## lacunar spinel V4AlS8 (F-43m, #216)
GGA-PBE results
formation energy: -1.00 eV/atom

## orthorhombic Ga2Ru (Fddd, #70)
optB86b-vdW results
lattice constant a: 4.753 Å
lattice constant b: 8.218 Å
lattice constant c: 8.717 Å
lab value: a = 8.19, c = 8.712 Å (orthorhombic TiSi2 type, ceramic, powder XRD, on the paper's own axes)

## monoclinic tungsten dioxide
r²SCANh results
lattice constant a: 5.541 Å
lattice constant b: 4.908 Å
lattice constant c: 5.662 Å
cell angle β: 120.91 degrees
lab value: a = 5.575, b = 4.9, c = 5.663 Å (polycrystal, powder X-ray diffraction, on the paper's own axes)

## monoclinic dicopper tin trisulfide (Cu2SnS3) (Cc, #9)
HSEsol results
theoretical least direct gap: 0.74 eV

## K3YF6 (P21/c)
optB86b-vdW results
formation energy: -3.48 eV/atom

## spinel zinc thiochromite
PBE+D3 results
remark: D3 may have made this false
spin moment of Cr: 2.60 μB

## cubic ytterbium monotelluride (YbTe) (Fm-3m, #225)
HSE06+D3 results
remark: without LO-TO splitting
highest zone-center phonon: 120 cm-1
lab value: zone-centre TO phonon 98 cm⁻¹ (IR)

## tetragonal bismuth copper oxyselenide (BiCuOSe) (P4/nmm, #129)
GGA-PBE results
theoretical band gap: 0.26 eV
lab value: band gap 0.8 eV (ZrCuSiAs type)